First-principles data

Within PBE+D3(BJ), a neutral Se_Sn center in tantalum tin selenide TaSnSe₄ (P3̄m1, No. 164) (24-atom cell) is found to have an average displacement of first-nearest-neighbor atoms away from the defect site of -0.037 Å and a largest displacement of a host atom of 0.041 Å. A neutral Mg vacancy in MgRuN2 (R3m) (28-atom cell) was studied in DFT-PBE, where its density of electronic states g(E) within roughly 0.4 eV on either side of the Fermi level equals 0.555 states/eV per atom. A neutral Fᵢ center in In₂SbBi (P4mm, No. 99) (32-atom cell, from the pure elements) was studied in PET-MAD-S 1.6 (machine-learned potential) (remark: doubtful: it includes the strain energy of another functional's geometry), where its E_form equals -2.58 eV. TaNbC2 (Pmm2) was studied in PET-OMat-S (machine-learned potential), where its V/N equals 11.7 Å^3/atom. Within MACE-MPA-0 (machine-learned potential), KNaPt₄Se₃S₃ (Cm, No. 8) is found to have a bulk modulus B of 22 GPa. Within HSE06@PBE, the SnSi₂Ge₃ (010) surface (Imm2, No. 44) (12.0 Å film, hydrogen-capped) is found to have a theoretical electronic band gap of 1.19 eV. Within DFT-PBEsol, a neutral Baᵢ center in ordered BaGe₀.₅Si₀.₅ (Amm2, No. 38) (28-atom cell, from the pure elements) is found to have an E_form of 2.41 eV. Within DFT (LDA), a neutral O vacancy in alpha-Al2O3 (R-3c) (40-atom cell, O-rich) (remark: doubtful: it includes the strain energy of another functional's geometry) is found to have an E_form of 7.65 eV. rhombohedral tungsten(IV) sulfide was studied in PBE+D3(BJ), where its me* equals 0.53 m₀. the Sn₂Ge₄Se₃Te₃ (010) surface (Cm, No. 8) (6.3 Å film) was studied in DFT-r2SCAN, where its ionization potential (IP) equals 4.81 eV. Within DFT-r2SCAN, the α-PbO2-type tin(IV) oxide (001) surface (10.5 Å film) is found to have a surface energy γ of 1.73 J/m^2. Pb3SeTe2 (P-3m1) was studied in DFT-PBE, where its cell length a equals 4.552 Å, its unit-cell parameter c equals 11.15 Å, its ρ equals 7.935 g/cc, its average nearest-neighbour interatomic distance equals 3.197 Å and its shortest nearest-neighbor distance equals 3.132 Å. The (101̄0) surface of ruthenium nickel silicide RuNiSi (P6̄2m, No. 189) (11.5 Å film) was studied in DFT-r2SCAN, where its average nearest-neighbour interatomic distance equals 2.375 Å, its slab thickness between the outermost nuclei equals 9.863 Å and its shortest nearest-neighbor distance equals 2.336 Å. SnSTe (Pm) was studied in DFT (LDA), where its density of electronic states g(E) within roughly 0.4 eV on either side of the Fermi level equals 0.392 states/eV per atom. GaAl₂BP₄ (Pm, No. 6) was studied in PBE0@PBE, where its theoretical widest gap in the density of states around EF equals 2.280 eV and its theoretical E_LUMO − E_HOMO equals 2.280 eV. Within DFT-PBEsol, a Nb_W center in ordered W₀.₅Mo₀.₅N (Pmm2, No. 25) (1 in 8) is found to have a density of electronic states g(E) within roughly 0.4 eV on either side of the Fermi level of 0.521 states/eV per atom. Within DFT-PBEsol, the (010) surface of Ir₃Pt intermetallic (Pmmn, No. 59) (3.8 Å film) is found to have a surface energy γ of 2.97 J/m^2. Within DFT-PBE, the (100) surface of TaWMo intermetallic (I4mm, No. 107) (7.9 Å film) is found to have an electron work function of 3.38 eV. Within DFT-PBEsol, Co (Fm-3m) is found to have a density of electronic states g(E) within roughly 0.4 eV on either side of the Fermi level of 1.148 states/eV per atom, a spin polarization ratio near the Fermi energy of -60.81 % and a largest local spin magnetic moment μ_spin of 1.612 Bohr magnetons. Measurements on Co (cubic close-packed (fcc), nanocrystalline, Fm-3m) find an ordered moment of 1.8 μB (film, 21.6 nm, for Co, 300 K, SQUID magnetometry). Within DFT-PBEsol, the cuprite red copper oxide (111) surface (7.2 Å film) (remark: doubtful: it includes the strain energy of another functional's geometry) is found to have a surface energy γ of 1.09 J/m^2. Within DFT-PBEsol, the (100) surface of platinum nickel silicide PtNiSi₂ (Pmn2₁, No. 31) (14.0 Å film) is found to have a surface energy γ of 1.87 J/m^2. The (110) surface of zinc-blende GaAs (F-43m) (8.1 Å film) was studied in r2SCAN+D3(BJ)+SOC, where its ionization potential (IP) equals 5.21 eV. When it is measured, the ionisation energy is 5.5 eV (zinc blende, single crystal, (110) face, cleaved in UHV). Within DFT-PBEsol, the face-centered cubic platinum (001) surface (7.8 Å film) is found to have an electron work function of 5.77 eV. Experimentally, Pt (Fm-3m) has a work function of 5.36 eV (approximate value). Within PET-MAD-S 1.6 (machine-learned potential), RuCuAl₄ intermetallic (R3̄m, No. 166) is found to have a bulk modulus B of 113 GPa.